First-principles data

crystal  symmetry  system  theory  volume [Å3/atom]  experiment
ordered Hf₀.₂₅Zr₀.₇₅N  P6̄m2  under biaxial strain of -0.75% in the (0001) plane  PET-OMat-S (machine-learned potential)  11.9  -
In₂NP  P4̄m2  -  MACE-MPA-0 (machine-learned potential)  20.5  -
RbMgVF₆ (rubidium magnesium vanadium fluoride)  Imma  -  PBE+U  15.9  -
Ti2TaMoSe8  Pmm2  -  rev-vdW-DF2  21.6  -
YHF  F4̄3m  pressure: 8 GPa  DFT-r2SCAN  12.2  -
HfGe₂SiO₈  Pm  -  vdW-DF2  10.7  -
Be₃ZnO₄ (beryllium zinc oxide)  I4̄2m  -  PET-MAD-S 1.6 (machine-learned potential)  7.9  -
zinc germanium dinitride  R3m  -  PBEsol+D3(BJ)  11.4  ZnGeN2 (Pna21): volume = 11.40 Å³/atom (diffraction)
GeBiSbSe₄  I4̄m2  -  DFT (LDA)  25.8  -
Be-Fe-Co compound BeFeCo₂  P4/mmm  -  DFT-PBEsol  9.8  -
CuSnO2  P4mm  at 2 GPa  PBE+D3(BJ)  14.2  -
CdGeSTe  R3m  -  DFT-r2SCAN  25.4  -